r2SCANh run on ordered Ge₀.₉Si₀.₁ in I-4m2, +2.25% shear strain between [100] and [001] (remark: doubtful: the step to a band edge, which was taken from another method's bands, may not hold here) finished: theoretical band-gap energy = 0.72 eV
PBE+D3(BJ) run on PtAs₂ (platinum diarsenide) in P-3m1, started as P31m finished: theoretical band-gap energy = 0.00 eV; vs lab value: PtAs2 (Pa-3): band gap 0.5 eV
HSE06@PBE run on GaInS₃ in R32, +0.8% biaxial strain in the (0001) plane finished: theoretical band-gap energy = 1.25 eV; vs lab value: unstrained GaInS3 (P61): band gap 2.73 eV (imaging spectroscopic ellipsometry)
optB88-vdW run on hexagonal SnTi₃ finished: theoretical band-gap energy = 0.00 eV
PBE run on cubic caesium lead fluoride finished: theoretical band-gap energy = 2.99 eV
GW (G0W0@PBEsol) run on cubic perovskite barium zirconium oxide, -2.4% uniaxial strain along [111] finished: theoretical band-gap energy = 4.59 eV; vs lab value: unstrained BaZrO3 (cubic perovskite, Pm-3m): band gap 4.8 eV (powder, UV-visible spectroscopy)
PBEsol run on ordered CdS₀.₇₅Se₀.₂₅ in Pmm2 finished: theoretical band-gap energy = 0.79 eV
HSE06@PBE run on GaInPAs in P-4m2, -3.6% biaxial strain in the (110) plane, other dimensions held finished: theoretical band-gap energy = 1.31 eV